{"formula": "CH3Cl", "sg": "Cmc21", "case": "6 GPa", "xc": "optB88-vdW", "average volume per atom [Å³/atom]": 8.9}
{"formula": "C10H6Se2", "sg": "P-1", "case": "+1% biaxial strain in the (001) plane", "xc": "r²SCAN+D3(BJ)", "average volume per atom [Å³/atom]": 11.9, "expt.": "unstrained C10H6Se2 (P-1): volume 12.25 Å³/atom (298 K, diffraction)"}
{"formula": "Br6Tl2W", "sg": "Fm-3m", "case": "-3% equibiaxial strain in (111)", "xc": "GGA-PBEsol", "average volume per atom [Å³/atom]": 27.8}
{"formula": "ScMnGe", "sg": "P4/nmm", "xc": "LDA", "average volume per atom [Å³/atom]": 15.5}
{"formula": "AgHfPd6", "sg": "Cmmm", "case": "chemically ordered, Cmmm", "xc": "GGA-PBEsol", "remark": "doubtful: it relaxed to a cell whose proportions differ from the given one's by over 8%", "average volume per atom [Å³/atom]": 15.3}
{"formula": "MoNb11", "sg": "Immm", "xc": "SOGGA11", "remark": "doubtful: it relaxed to a cell whose proportions differ from the given one's by over 8%", "average volume per atom [Å³/atom]": 17.5}
{"formula": "Li7NbO6", "sg": "R3", "xc": "PET-OMat-S+D3(BJ) (machine-learned potential)", "average volume per atom [Å³/atom]": 9.1}
{"formula": "Ca4O10Zr3", "sg": "I4/mmm", "xc": "MACE-MPA-0 (machine-learned potential)", "average volume per atom [Å³/atom]": 14.6}
{"formula": "AuBr4CsRb", "sg": "Pmmm", "xc": "GGA-PBEsol", "average volume per atom [Å³/atom]": 38.7}
{"formula": "TaMo3Rh2Co2", "sg": "Fmm2", "xc": "HSE", "average volume per atom [Å³/atom]": 13.7}
{"formula": "CoNiSi", "sg": "Pnma", "case": "15 GPa", "xc": "MACE-MPA-0 (machine-learned potential)", "average volume per atom [Å³/atom]": 10.1}
{"formula": "HfSe2Te6TiZr2", "sg": "P1", "xc": "rVV10", "average volume per atom [Å³/atom]": 29.3}
{"formula": "Ag2AuNi3Pd3Sn6", "sg": "R3", "case": "-1% equibiaxial strain in (10-10)", "xc": "r²SCAN", "average volume per atom [Å³/atom]": 17.9}
{"formula": "In2S3", "sg": "Cc", "case": "-1.5% strain applied along the [010] axis", "xc": "MACE-MPA-0 (machine-learned potential)", "average volume per atom [Å³/atom]": 27.1, "expt.": "unstrained In2S3 (R-3c): volume 21.83 Å³/atom (diffraction)"}
{"formula": "Cl6SiZn", "sg": "R-3", "xc": "GGA-PBEsol", "average volume per atom [Å³/atom]": 20.0}
{"formula": "Al2SSe2", "sg": "Cc", "xc": "optB88-vdW", "average volume per atom [Å³/atom]": 24.6}
{"formula": "Ag2InSbSe4", "sg": "Aem2", "xc": "r²SCAN", "average volume per atom [Å³/atom]": 28.5}
{"formula": "InVO4", "sg": "I41/a", "xc": "HSE", "average volume per atom [Å³/atom]": 11.0, "expt.": "InVO4 (Cmcm): volume 13.53 Å³/atom (diffraction)"}
{"formula": "SnIn2GeP4", "sg": "Fmm2", "case": "-1.5% biaxial strain in the (001) plane", "xc": "PET-OMAD-S (machine-learned potential)", "average volume per atom [Å³/atom]": 23.6}
{"formula": "Cd2HgSe2Te", "sg": "P3m1", "xc": "SCAN", "average volume per atom [Å³/atom]": 30.6}
{"formula": "AsSe2", "sg": "C2/m", "xc": "HSE06+D3", "average volume per atom [Å³/atom]": 25.8}
{"formula": "AlMn3Ta2", "sg": "Cmmm", "xc": "GGA-PBEsol", "average volume per atom [Å³/atom]": 13.4}
{"formula": "AgBr12Sb2", "sg": "P-1", "case": "+2.4% equibiaxial strain in (001)", "xc": "rVV10", "average volume per atom [Å³/atom]": 31.4}
{"formula": "tetragonal BaO4W", "case": "+2% equibiaxial strain in (100)", "xc": "SevenNet-0 (machine-learned potential)", "average volume per atom [Å³/atom]": 18.0}
{"formula": "F6MoRb2", "sg": "P-3m1", "xc": "MACE-MPA-0 (machine-learned potential)", "average volume per atom [Å³/atom]": 18.9}
{"formula": "Hf4TiMo", "sg": "Amm2", "xc": "PET-OMat-S (machine-learned potential)", "average volume per atom [Å³/atom]": 20.4}
{"formula": "AuBi4Pd5", "sg": "Immm", "case": "6 GPa", "xc": "r²SCAN", "average volume per atom [Å³/atom]": 20.2}
{"formula": "AlKSe2", "sg": "I-42d", "case": "6 GPa", "xc": "r²SCAN", "average volume per atom [Å³/atom]": 24.2}
{"formula": "TaCoTe2", "sg": "P21/c", "case": "at 3 GPa", "xc": "rev-vdW-DF2", "average volume per atom [Å³/atom]": 21.0, "expt.": "TaCoTe2 (P21/c) at ambient pressure: volume 22.21 Å³/atom (298 K, diffraction)"}
{"formula": "AgAuIn2", "sg": "P3m1", "case": "1 GPa", "xc": "GGA-PBEsol", "average volume per atom [Å³/atom]": 20.2}
{"formula": "N2O7Si", "sg": "P63/m", "xc": "GGA-PBEsol", "average volume per atom [Å³/atom]": 9.7}
{"formula": "Mo5Nb3", "sg": "Imm2", "xc": "HISS", "average volume per atom [Å³/atom]": 16.1}